Q: What does r2SCAN meta-GGA give for MoSn2 (space group Fddd)?
A: The mean atomic volume is 21 Å^3/atom.

Q: What does rev-vdW-DF2 give for Sn₂TeS₆ (space group P3̄1m)?
A: The elastic constant C33 is 28.07 GPa, the elastic constant C44 is 9.76 GPa and the isotropic Poisson ratio (VRH) is 0.260.

Q: What does DFT (PBEsol) give for zinc-blende GaN (space group F-43m)?
A: The mean atomic volume is 11 Å^3/atom.
Experiment gives GaN (P63mc) a volume of 11.52 Å³/atom (diffraction).

Task: estimate the r2SCAN meta-GGA result for Na₂CsSbSe₄ (space group I4̄2m) (+1.6% uniaxial strain along [100], other dimensions held).
Answer: direction-averaged hole mass m_h (harmonic mean) 1.700 m_0, strain-induced change in total energy 0.887 meV per atom and σ (uniaxial, tension positive) 0.587 GPa

Q: What does HSE06 hybrid DFT give for WMg₃N₄ (space group C2/m) (+1% biaxial strain in the (001) plane)?
A: The mean atomic volume is 12 Å^3/atom.

Task: estimate the DD-r2SCANH result for MnCaTeSO₈ (space group P3m1) (on the lattice of CaMgTeSO8).
Answer: highest spin magnetic moment among all atomic sites 4.614 Bohr magnetons

Task: estimate the MACE-MPA-0 (machine-learned potential) result for Pd₁₅CoMn₄ (space group P4/mmm) (remark: without LO-TO splitting).
Answer: highest phonon wavenumber at q = 0 (without LO–TO splitting) 197 cm^-1

Task: estimate the MACE-MPA-0 (machine-learned potential) result for Mo₂WNbSi₂Ge₆ (space group Imm2).
Answer: enthalpy of formation -0.2 eV per atom

Task: estimate the HSE06 hybrid DFT result for GaZn₂Ge (space group Pmma).
Answer: electronic DOS in a window of about ±0.2 eV centered on the Fermi energy 0.314 states/eV per atom

Task: estimate the MACE-MPA-0 (machine-learned potential) result for CdPb₂S₃ (space group I4/mmm).
Answer: enthalpy of formation -0.5 eV per atom

Task: estimate the BEEF-vdW result for Hg₄Mg₃Se₂Te₅ (space group R3m) (-0.8% uniaxial strain along [0001]).
Answer: strain-induced change in total energy 0.310 meV per atom and σ (uniaxial, tension positive) -0.359 GPa

Task: estimate the PET-OMat-S (machine-learned potential) result for α′-FeCo (+1.5% biaxial strain in the (110) plane).
Answer: strain-induced change in total energy 5.304 meV per atom and average of the two in-plane principal stresses (tension taken as positive) 4.838 GPa

Task: estimate the r2SCAN meta-GGA result for CMn₂ (space group C2/m) (spins up-down-up-down) (remark: doubtful).
Answer: energy relative to the ferromagnetically initialized state 23.01 meV per Mn atom

Q: What does r2SCAN+D3(BJ) give for triclinic magnesium pyrovanadate (-1.5% biaxial strain in the (001) plane) (remark: doubtful)?
A: The direction-averaged hole mass m_h (harmonic mean) is 3.289 m_0.

Task: estimate the r2SCAN meta-GGA result for BaGe₃O₄ (space group P6̄2c) (on the lattice of BaSn3O4).
Answer: mean distance to the closest neighbouring atom 2.066 Å and mean bond length between the Ge site and its 3 nearest neighbours 1.970 Å

Q: What does HSE06 hybrid DFT give for KPH (space group P1) (+1.5% uniaxial strain along [100])?
A: The average electron effective mass is 0.50 m_0.

Q: What does MACE-MPA-0+D3(BJ) (machine-learned potential) give for C10H8BrN3O2 (space group P21/m)?
A: The mean atomic volume is 12 Å^3/atom.
Experiment gives C10H8BrN3O2 (P21/m) a volume of 11.25 Å³/atom (295 K, diffraction).

Task: estimate the r2SCAN meta-GGA result for GaIn₄B₂As₇ (space group Imm2).
Answer: mean atomic volume 23 Å^3/atom

Task: estimate the HSE06+D3 result for C₅H₄N₂O₃Se₂ (space group P1̄) (at 1.5 GPa).
Answer: calculated minimum vertical band gap 3.202 eV

Q: What does DFT (PBEsol) give for Al₃Ga₂As₄Sb (space group Imm2) (remark: doubtful)?
A: The total (electronic + ionic) dielectric constant is 14.

Q: What does DFT (PBEsol) give for Ag₅Cd₄ (space group I4/mmm)?
A: The mean atomic volume is 18 Å^3/atom.

Q: What does r2SCAN meta-GGA give for LaSeO (space group Cmce)?
A: The mean atomic volume is 21 Å^3/atom.

Task: estimate the rVV10 result for Ti4AlSiC2 (space group P-6m2).
Answer: enthalpy of formation -0.7 eV per atom

Q: What does DFT (PBEsol) give for VCsSe₂ (space group C2/c) (spins alternating (110) planes)?
A: The calculated band gap is 0.0 eV.

Task: estimate the r2SCAN meta-GGA result for Cd2SiTe4 (space group I-42m) (on the lattice of Hg2SiTe4).
Answer: calculated band gap 1.9 eV

Q: What does r2SCAN+rVV10 give for C₄H₆Se₄ (space group P2₁/c) (remark: doubtful: the cells may differ in a second way, such as a distortion that only some of them made, so their differences needn't come from the stated change)?
A: The calculated band gap is 0.0 eV.

Task: estimate the DFT (PBEsol) result for PdPtBi2O8 (space group P2/m) (-1% biaxial strain in the (100) plane).
Answer: calculated band gap 0.0 eV

Task: estimate the r2SCAN meta-GGA result for WNbCN (space group Pm) (-0.5% biaxial strain in the (001) plane).
Answer: electronic DOS in a window of about ±0.2 eV centered on the Fermi energy 0.284 states/eV per atom, strain-induced change in total energy 0.725 meV per atom and average of the two in-plane principal stresses (tension taken as positive) -1.690 GPa

Q: What does r2SCAN+rVV10 give for CdSbO2F (space group P21/m) (-1% uniaxial strain along [010])?
A: The calculated band gap is 2.4 eV.

Q: What does r2SCAN meta-GGA give for Ir₂FeCr (space group Pmmm) (remark: doubtful: it relaxed to a cell whose proportions differ from the given one's by over 8%)?
A: The orbital moment m_orb of the most strongly magnetic element is 0.078 Bohr magnetons, the isotropic Poisson ratio (VRH) is 0.296, the longitudinal wave speed c_L in a polycrystal is 5.028 km s⁻¹, the transverse elastic wave velocity in the polycrystal is 2.707 km s⁻¹ and the elastic-constant Debye temperature T_D is 377.5 K.

Q: What does PBEsol+DMFT give for CdNi₆Mn (space group P4/mmm)?
A: The maximum dynamically screened moment of a d shell in the paramagnetic state is 3.321 Bohr magnetons and the instantaneous d-shell moment (maximum over sites) is 3.534 Bohr magnetons.

Task: estimate the HSE06 hybrid DFT result for GaCr₄Mo (space group F4̄3m).
Answer: enthalpy of formation 0.7 eV per atom